DFT results

MoP (P63/mmc) (-2% biaxial strain in the (0001) plane) was studied in r²SCAN (remark: without LO-TO splitting), where its highest-frequency Γ mode without LO–TO splitting equals 468 1/cm. In the lab, unstrained MoP (P-6m2) shows a highest zone-centre phonon of 409 cm⁻¹ (single crystal, Raman at room temperature). C9H9ClO3 (P21) (at 0.5 GPa) was studied in r²SCAN+D3(BJ) (remark: without LO-TO splitting), where its highest-frequency Γ mode without LO–TO splitting equals 3225 1/cm. Within MACE-MPA-0 (machine-learned potential), IrHfSi (P-62m, No. 189) (remark: without LO-TO splitting) is found to have a highest-frequency Γ mode without LO–TO splitting of 351 1/cm. InAlPd2Ta2 (P-4m2, No. 115) was studied in LDA (remark: without LO-TO splitting), where its highest-frequency Γ mode without LO–TO splitting equals 295 1/cm. 2H-TaLiSe2 was studied in SevenNet-0 (machine-learned potential) (remark: without LO-TO splitting), where its highest-frequency Γ mode without LO–TO splitting equals 225 1/cm. Within GGA-PBEsol, AgBaNaGeS4 (I-4, No. 82) (remark: without LO-TO splitting) is found to have a highest-frequency Γ mode without LO–TO splitting of 377 1/cm. ordered Al0.5Ga0.5S (Cm, No. 8) was studied in rVV10 (remark: without LO-TO splitting), where its highest-frequency Γ mode without LO–TO splitting equals 414 1/cm. ZrGe2Si3N8 (Cc, No. 9) was studied in GGA-PBEsol (remark: without LO-TO splitting), where its highest-frequency Γ mode without LO–TO splitting equals 1002 1/cm. K2IrBr5 (P4/mmm) was studied in MACE-MPA-0 (machine-learned potential) (remark: without LO-TO splitting), where its highest-frequency Γ mode without LO–TO splitting equals 202 1/cm. Within SevenNet-l3i5 (machine-learned potential), SnAl2SrO6 (P4/mmm, No. 123) (remark: without LO-TO splitting) is found to have a highest-frequency Γ mode without LO–TO splitting of 794 1/cm. AlIn3GaN5 (R3m, No. 160) was studied in GGA-PBEsol (remark: without LO-TO splitting), where its highest-frequency Γ mode without LO–TO splitting equals 732 1/cm. Within MACE-MPA-0 (machine-learned potential), InAlPAs (Pmm2) (remark: without LO-TO splitting) is found to have a highest-frequency Γ mode without LO–TO splitting of 382 1/cm. AlGa3As3Sb (R3m, No. 160) was studied in GFN1-xTB (tight binding) (remark: without LO-TO splitting), where its highest-frequency Γ mode without LO–TO splitting equals 312 1/cm. Within SevenNet-l3i5 (machine-learned potential), Pd7Pt3Fe2 (C2/m, No. 12) (remark: without LO-TO splitting) is found to have a highest-frequency Γ mode without LO–TO splitting of 229 1/cm. Bi3Cd4K (P4/mmm, No. 123) was studied in GGA-PBEsol (remark: without LO-TO splitting), where its highest-frequency Γ mode without LO–TO splitting equals 122 1/cm. Hg3MgSTe3 (Pmm2, No. 25) was studied in PET-OMAD-S (machine-learned potential) (remark: without LO-TO splitting), where its highest-frequency Γ mode without LO–TO splitting equals 319 1/cm.